Computed values

compound, symmetry, case, functional, result, experimental value
NaGaBr2Cl2, "Cmcm, orthorhombic", -, r2SCAN+rVV10, net magnetic moment μ 0.00 μ_B/atom, -
BeAlB2, R3m, -, DFT-r2SCAN, atomic volume 9.2 Å³ per atom, -
Nb3Si2, "P4/mbm, tetragonal", -, DFT-r2SCAN, net magnetic moment μ 0.00 μ_B/atom, -
TiMoAs, "P-62m, hexagonal", -, DFT-r2SCAN, net magnetic moment μ 0.00 μ_B/atom, -
EuCdSbH, "P4/nmm, tetragonal", "U: 5, valence: 2", "r2SCAN+U, with Eu²⁺ and U = 5 eV", highest filled 4f level in r2SCAN+U -1.8 eV; lowest empty 4f level in r2SCAN+U 8.7 eV, -
RbCrF4, "P4/mmm, tetragonal", -, r2SCAN+rVV10, D_calc 3.86 g/cm^3; energy above the convex hull of competing phases 19 meV per atom; cohesive energy 4.51 eV per atom, -
Pb2MgTeO6, R3, -, r2SCANh, calculated smallest valence-to-conduction band separation at the same k-point 4.41 eV; D_calc 8.65 g/cm^3; energy above the convex hull of competing phases 4 meV per atom, -
ordered Cs0.2Rb0.6Na0.2Au, "P4mm, tetragonal", -, DFT-r2SCAN, net magnetic moment μ 0.00 μ_B/atom, -
EuLuN2, "P4/mmm, tetragonal", -, DFT-r2SCAN, largest local moment 6.11 μB; μ_0M_s 1.20 T; magnitude of the spin polarization at the Fermi level 100 %; E(lowest non-FM order) − E(FM) 6 meV per magnetic atom, -
ZrAl, P-6m2, -, DFT-r2SCAN, atomic volume 19.3 Å³ per atom, -
CaNiN, "P42/mmc, tetragonal", -, DFT-PBEsol, atomic volume 14.3 Å³ per atom, volume 14.98 Å³/atom (diffraction)
BiAu3I6, "P-1, triclinic", -, r2SCAN+rVV10, D_calc 6.97 g/cm^3; cohesive energy 2.47 eV per atom, -
ZnMnF4, "P21/c, monoclinic", -, r2SCAN+U, maximum spin polarization of the current over all directions 0.0 %; maximum altermagnetic splitting ΔE_max 0.00 eV; mean altermagnetic spin-splitting energy ⟨ΔE⟩ 0.000 eV; energy of the lowest non-altermagnetic order relative to the lowest altermagnetic order -0.4 meV per magnetic atom, -
LiYSe2, "I41/amd, tetragonal", -, r2SCAN+D4, D_calc 4.56 g/cm^3; energy above the convex hull of competing phases 16 meV per atom, -
LuCoF6, "P-1, triclinic", -, r2SCAN+U, largest local moment 3.18 μB; μ_0M_s 0.00 T; E(lowest non-FM order) − E(FM) -3 meV per magnetic atom, -
LiFeO2, "Pna21, orthorhombic", -, DFT-HSE06, E_g^HSE06 4.64 eV, -
NbCoB, Pnma, no spin, DFT-r2SCAN, atomic volume 10.8 Å³ per atom, -
Li3MoCl6, P31m, -, r2SCAN+U+rVV10, enthalpy of formation -1.67 eV per atom, -
ThHfO4, I41/amd, -, r2SCAN+rVV10, enthalpy of formation -3.92 eV per atom, -
Tl2PbCdSe4, "P3m1, trigonal", -, DFT-HSE06, calculated energy gap 0.00 eV, -
Cd4OF6, P-43m, -, DFT-r2SCAN, net magnetic moment μ 0.00 μ_B/atom, -
Sm3InC, Pm-3m, -, DFT-r2SCAN, enthalpy of formation -0.55 eV per atom, -
ZrTa2Si, I41/amd, -, DFT-PBE, net magnetic moment μ 0.00 μ_B/atom, -
TiMn2Ni4Al, "P4/mmm, tetragonal", -, DFT-r2SCAN, largest local moment 3.69 μB; μ_0M_s 1.10 T; magnitude of the spin polarization at the Fermi level 22 %; E(lowest non-FM order) − E(FM) 27.7 meV per magnetic atom, -